Calculations on CrTi2HfN4 (space group Pmmm) (+2% biaxial strain in the (001) plane, other dimensions held) with GGA-PBE yield a magnetization M of 0.23 μB per atom.

With GGA-PBE, we obtain for LiVC$_{2}$O$_{6}$ (space group #155) a magnetization M of 0.20 μB per atom.

With GGA-PBE, we obtain for VWSe$_{4}$ (space group #187) a magnetization M of 0.15 μB per atom.

With r²SCAN, we obtain for CaBi$_{2}$V$_{2}$O$_{9}$ (space group #41) a magnetization M of 0.00 μB per atom.

Calculations on CuHf (space group #221) with LDA (remark: doubtful) yield a magnetization M of 0.00 μB per atom.

Calculations on vanadium dioxide (space group #102) with GGA-PBE (remark: not the ground state) yield a magnetization M of 0.00 μB per atom.

As measured, Co (Fm-3m) has a saturation moment per atom of 1.7 μB (fcc, bulk phase value). With LDA (VWN), we obtain for Co (space group Fm-3m) a magnetization M of 1.55 μB per atom.

With AM05, we obtain for CrNbN$_{2}$ (space group #123) a magnetization M of 0.57 μB per atom.

Calculations on CuFe$_{7}$C$_{2}$ (space group #123) (-0.5% biaxial strain parallel to (001)) with GGA-PBE yield a magnetization M of 1.33 μB per atom.

With SCAN, we obtain for K$_{6}$MnTe$_{4}$ (space group #186) (ferromagnetically ordered) a magnetization M of 0.45 μB per atom.

When Co0.75Mn0.25 (alloy, Fm-3m) is measured, the saturation moment per atom is 0.5 μB (magnetisation). Calculations on MnCo$_{3}$ (space group #166) with GGA-PBEsol yield a magnetization M of 1.97 μB per atom.

With GGA-PBEsol, we obtain for Sr2CdFeO4 (space group I4/mmm) (-1.6% biaxial strain in the (100) plane) a magnetization M of 0.39 μB per atom.

Calculations on ScMn6Ge6 (space group P6/mmm) with r²SCAN yield a magnetization M of 0.97 μB per atom.

With vdW-DF-cx, we obtain for Lu2Ru3Fe3Si4 (space group P2/m) a magnetization M of 0.34 μB per atom.

With GGA-PBE, we obtain for CoAg$_{2}$Cu (space group #25) (external pressure of 6 GPa) a magnetization M of 0.39 μB per atom.

Calculations on Fe$_{7}$Ni (space group #187) with GGA-PBEsol yield a magnetization M of 0.21 μB per atom.

Calculations on NiTe (space group P63/mmc) (on the lattice of TiTe) with GGA-PBE yield a magnetization M of 0.00 μB per atom.

With RPBE, we obtain for WVO4 (space group P2/m) (+1.5% uniaxial strain along [001]) a magnetization M of 0.00 μB per atom.

With GGA-PBEsol, we obtain for strontium manganite (space group #140) a magnetization M of 0.00 μB per atom.

Calculations on RuCoSnAl (space group #99) with r²SCAN yield a magnetization M of 0.14 μB per atom.

Calculations on Rb2Sb2Co2O7 (space group C2/m) with r²SCAN yield a magnetization M of 0.00 μB per atom.

With rSCAN, we obtain for Ba$_{3}$IrMn$_{2}$O$_{9}$ (space group #160) a magnetization M of 0.07 μB per atom.

With GGA-PBE, we obtain for Hf3Ni2Ge3 (space group Cmcm) a magnetization M of 0.00 μB per atom.

With GGA-PBE, we obtain for Mo$_{4}$AlSe$_{8}$ (space group #216) a magnetization M of 0.00 μB per atom.